DFT results

Q: What does revPBE give for perovskite KCuF3 in I4/mcm?
A: The spin magnetic moment μ_S on the copper atom is 0.60 Bohr magnetons.
In the lab, KCuF3 (I4/mcm) shows an ordered moment of 0.54 μB (tetragonal polytype, I4/mcm, for Cu).

Task: estimate the BLYP result for Tl2Ba2CaCu2O8 in I4/mmm.
Answer: spin magnetic moment μ_S on the copper atom 0.00 Bohr magnetons

Task: estimate the optB86b-vdW result for CuSiO3·H2O dioptase.
Answer: spin magnetic moment μ_S on the copper atom 0.60 Bohr magnetons

Task: estimate the RPBE result for BiCu3O2(SeO3)2Cl in Pmmn.
Answer: spin magnetic moment μ_S on the copper atom 0.58 Bohr magnetons

Q: What does r2SCANh give for monoclinic cupric oxide (remark: it relaxed far from the starting structure)?
A: The spin magnetic moment μ_S on the copper atom is 0.67 Bohr magnetons.
When it is measured, the ordered moment is 0.65 μB (for Cu).

Q: What does HSEsol give for BaDy2CuO5 in #62 (remark: 4f moments left out)?
A: The spin magnetic moment μ_S on the copper atom is 0.70 Bohr magnetons.

Task: estimate the BLYP result for copper sulfate (CuSO4) in #62.
Answer: spin magnetic moment μ_S on the copper atom 0.57 Bohr magnetons
When it is measured, the ordered moment is 1 μB (powder, for Cu, neutron diffraction).

Task: estimate the PBEsol with its own U and V result for CuHg(SeO3)2 in #14 (using the r²SCAN-relaxed structure).
Answer: spin magnetic moment μ_S on the copper atom 0.73 Bohr magnetons

Task: estimate the RPBE result for cesium tetrachlorocuprate (Cs2CuCl4) in #62.
Answer: spin magnetic moment μ_S on the copper atom 0.53 Bohr magnetons

Q: What does HSE06+D3 give for CuAl2O4 in Fd-3m?
A: The spin magnetic moment μ_S on the copper atom is 0.78 Bohr magnetons.

Task: estimate the r2SCAN+rVV10 result for Cu4O3 in #141.
Answer: spin magnetic moment μ_S on the copper atom 0.57 Bohr magnetons
Experiment gives it an ordered moment of 0.46 μB (for Cu, on Cu²⁺, the only magnetic site, by neutron diffraction, on a natural single crystal).

Q: What does r2SCAN meta-GGA give for Sr2CuO2Br2 in I4/mmm?
A: The spin magnetic moment μ_S on the copper atom is 0.50 Bohr magnetons.

Q: What does HSE06 hybrid DFT give for lithium copper vanadate (LiCuVO4) in #74?
A: The spin magnetic moment μ_S on the copper atom is 0.75 Bohr magnetons.
In the lab, it shows an ordered moment of 0.31 μB (orthorhombically distorted inverse spinel, single crystal, for Cu, elastic neutron diffraction).

Task: estimate the vdW-DF3-opt2 result for Ba2Cu3O4Cl2 in #139.
Answer: spin magnetic moment μ_S on the copper atom 0.42 Bohr magnetons
When it is measured, the ordered moment is 0.58 μB (for Cu, 5 K, neutron powder diffraction).

Task: estimate the r2SCAN+D3 result for thiospinel CuV2S4.
Answer: spin magnetic moment μ_S on the copper atom 0.11 Bohr magnetons and spin magnetic moment μ_S on the vanadium atom 1.45 Bohr magnetons

Task: estimate the PBE0 result for Y-124 (Y124).
Answer: spin magnetic moment μ_S on the copper atom 0.68 Bohr magnetons

Q: What does HSEsol give for Cu3CdTi4O12 in #204?
A: The spin magnetic moment μ_S on the copper atom is 0.72 Bohr magnetons.

Task: estimate the DFT-LDA result for CuCd(SeO3)2 in #14.
Answer: spin magnetic moment μ_S on the copper atom 0.57 Bohr magnetons

Q: What does vdW-DF2 give for Rb2CuCl4 in Cmce?
A: The spin magnetic moment μ_S on the copper atom is 0.51 Bohr magnetons.

Task: estimate the HSEsol result for green phase Y211.
Answer: spin magnetic moment μ_S on the copper atom 0.70 Bohr magnetons
In experiments on it, the ordered moment is 0.55 μB (orthorhombic Pnma, for Cu, neutron diffraction).

Task: estimate the r2SCANh result for triclinic copper tungstate.
Answer: spin magnetic moment μ_S on the copper atom 0.74 Bohr magnetons
As measured, it has an ordered moment of 0.67 μB (for Cu).

Task: estimate the PBE+D3 result for strontium copper oxychloride (Sr2CuO2Cl2) in #139.
Answer: spin magnetic moment μ_S on the copper atom 0.00 Bohr magnetons
Experimentally, it has an ordered moment of 0.34 μB (for Cu, at a low temperature, by neutron scattering).

Q: What does r2SCAN meta-GGA give for Ba2CuTeO6 in #12?
A: The spin magnetic moment μ_S on the copper atom is 0.64 Bohr magnetons.

Task: estimate the BLYP result for BaHo2CuO5 in #62 (remark: 4f moments left out).
Answer: spin magnetic moment μ_S on the copper atom 0.53 Bohr magnetons

Task: estimate the RPBE result for santarosaite (copper metaborate).
Answer: spin magnetic moment μ_S on the copper atom 0.64 Bohr magnetons

Task: estimate the r2SCAN meta-GGA result for dicalcium cuprate (Ca2CuO3) in #71.
Answer: spin magnetic moment μ_S on the copper atom 0.48 Bohr magnetons
Measurements on it find an ordered moment of 0.09 μB (quasi one-dimensional corner-sharing Cu-O chain structure, single crystal, for Cu, zero-field muon spin relaxation).

Task: estimate the r2SCAN0 result for BaSm2CuO5 in #62 (remark: 4f moments left out).
Answer: spin magnetic moment μ_S on the copper atom 0.76 Bohr magnetons

Q: What does PBE0 give for BaTm2CuO5 in #62 (remark: 4f moments left out)?
A: The spin magnetic moment μ_S on the copper atom is 0.71 Bohr magnetons.

Q: What does r2SCAN+U give for yttrium barium copper oxide (Ba2YCu3O7) in #47?
A: The spin magnetic moment μ_S on the copper atom is 0.56 Bohr magnetons.

Task: estimate the BLYP result for tolbachite (copper(II) chloride) in #12 (remark: it relaxed far from the starting structure).
Answer: spin magnetic moment μ_S on the copper atom 0.47 Bohr magnetons
Experimentally, it has an ordered moment of 0.5 μB (monoclinic layered, for Cu, 2 K, neutron powder diffraction).

Q: What does vdW-DF2 give for T′-neodymium cuprate (remark: 4f moments left out)?
A: The spin magnetic moment μ_S on the copper atom is 0.06 Bohr magnetons.
In the lab, it shows an ordered moment of 0.4 μB (single crystal, for Cu, 78 K, neutron diffraction).

Q: What does AM05 give for Cu2O(SO4) in C2/m?
A: The spin magnetic moment μ_S on the copper atom is 0.45 Bohr magnetons.
When Cu2O(SO4) (C2/m) is measured, the ordered moment is 0.86 μB (monoclinic dolerophanite, for Cu, 1.5 K, neutron powder diffraction).